Computed values

Compound, Space group, Case, Theory, Remark, Result, measured
Hg₆CdCaS₈, P4̄2m, at 4 GPa, GGA-PBEsol, -, V/N 24 Å3/atom, -
Be3Cd2Zn2S7, R3m, -, r²SCAN, doubtful: it includes the strain energy of another functional's geometry, E_form -0.9 eV/atom, -
Ga₂PAs, R3m, ordered R3m structure with 38% unlike-atom pairs, HSE06, doubtful: it includes the strain energy of another functional's geometry, relative energy vs. the R3m ordering with 25% heteroatomic pairs -0.024 meV per atom, -
AgAl5S8, F-43m, -, GGA-PBE, -, V/N 19 Å3/atom, -
Hg₆Cd₂S₅Se₃, P3m1, -, PET-OMat-S (machine-learned potential), -, lowest optical phonon frequency at Γ (imaginary shown as negative) 14.16 cm-1, -
AlGaInSb₃, P3m1, +2.4% uniaxial strain parallel to [112̄0], GGA-PBEsol, -, V/N 31 Å3/atom, -
MoSeTe, -, "2D sheet, in-plane uniaxial ε = +1.5%, ⊥ shortest lattice translation", rSCAN, doubtful, harmonic average of the effective mass of holes over crystal directions 0.737 m_0, -
Sb₂S₃, C2/m, -, PBEsol+D3(BJ), -, calculated band gap 0.7 eV, Sb2S3 (Pnma): band gap 1.78 eV (direct)
CuRuTaTi, F4̄3m, at 4 GPa, GGA-PBE, without LO-TO splitting, top zone-centre optical mode 225 cm-1, -
SnZrSr₂O₆, I4/m, -2.4% equibiaxial strain in (100), MACE-MPA-0 (machine-learned potential), -, V/N 14 Å3/atom, -
SnSi₃, P4̄m2, applied [001]–[100] shear of +3.6%, LDA, doubtful: the gap is so narrow that the bands may be crossed or inverted, "calculated direct gap Eg,dir 0.398 eV", -
BiSbO₄, P1̄, at 5 GPa, HSE06@PBE, -, "calculated direct gap Eg,dir 3.382 eV", -
fcc NbH₂, -, -, GGA-PBEsol, -, compression modulus 193 GPa, -
Ag₂La, P6/mmm, -, GGA-PBEsol, -, V/N 23 Å3/atom, -
AuTe₂I, Pmma, "+3% biaxial strain parallel to (010), zero out-of-plane strain", r²SCAN, -, elastic strain energy 11.54 meV per atom; mean in-plane stress (negative in compression) 1.815 GPa, -
CsGeCl₃, Pm3̄m, in the unit cell of CsGeBr₃, GLLB-SC, -, "calculated direct gap Eg,dir 2.705 eV", -
CdSb₂, Pna2₁, -, AM05, -, "calculated direct gap Eg,dir 0.632 eV", -
AlScLa₂O₆, P2₁/c, -, GGA-PBEsol, -, E_form -3.5 eV/atom, -
CuCl₂, P3̄m1, -, PBEsol+D3(BJ), -, N(E) within ~0.2 eV of EF 1.062 states/eV per atom; average Fermi velocity 1.588 10⁵ m/s; spin polarization near EF -93.68 %; largest on-site spin moment 0.505 μB; ΔE (vs. P4/mmm phase) -222.2 meV per atom, "CuCl2 (monoclinic layered, C2/m): ordered moment 0.5 μB (for Cu, 2 K, neutron powder diffraction)"
Hf4ZrC2N3, Imm2, -0.5% biaxial strain in the (001) plane, GGA-PBE, -, d_max from Zr to its first coordination shell 2.370 angstrom; relative change in the (001) interplanar spacing 0.281 %, -
L10 IrV, -, "+1.5% biaxial strain parallel to (001), zero out-of-plane strain", PET-OMat-S (machine-learned potential), without LO-TO splitting, top zone-centre optical mode 200 cm-1, -
InPb, Pm-3m, -, GGA-PBE, -, density 8.944 g/cc; mean nearest-neighbor separation 3.386 angstrom; a-axis lattice constant 3.910 angstrom; average In-site bond length (8 nearest neighbors) 3.386 angstrom, -
InAuS₂, P3m1, -, r²SCAN, doubtful: it includes the strain energy of another functional's geometry, E_form -0.3 eV/atom, -
Hf₂TiKO₆, C2/m, -, MACE-MPA-0 (machine-learned potential), -, V/N 15 Å3/atom, -
Sr2ScNbO6, Amm2, -, GGA-PBEsol, -, εs 58, -
Al₃InSc₂N₆, C2/m, -, LAK, -, harmonic average of the effective mass of holes over crystal directions 0.494 m_0, -
Eu₆Mg₂₃B, Fm3̄m, -, PBE+U, -, V/N 27 Å3/atom, -
Sn₃NbS₂Se₆, P3m1, -, LDA, -, N(E) within ~0.4 eV of EF 0.275 states/eV per atom, -
Zr₄CN₃, Pm3̄m, +2.4% equibiaxial strain in (001), GGA-PBEsol, -, density 6.957 g/cc; mean nearest-neighbor separation 2.272 angstrom; smallest first-neighbour distance of carbon 2.272 angstrom; d_max from C to its first coordination shell 2.346 angstrom; relative change in the (001) interplanar spacing -0.832 %, -
Ge₃N₄, I4̄3d, "+2.4% [110] uniaxial strain, lateral dimensions fixed", GGA-PBEsol, -, elastic strain energy 7.057 meV per atom; stress along the uniaxial loading direction (positive for tension) 8.327 GPa, -
Ga₃N₂P, P3m1, -, GGA-PBE, -, N(E) within ~0.4 eV of EF 0.061 states/eV per atom, -
SnTi₃, Pm3̄m, -, GGA-PBE, -, N(E) within ~0.2 eV of EF 1.423 states/eV per atom; shear modulus (VRH average) 33.40 GPa; E_VRH 91.08 GPa; single-crystal elastic constant C11 119.4 GPa; single-crystal elastic constant C12 107.0 GPa; single-crystal elastic constant C44 84.01 GPa, -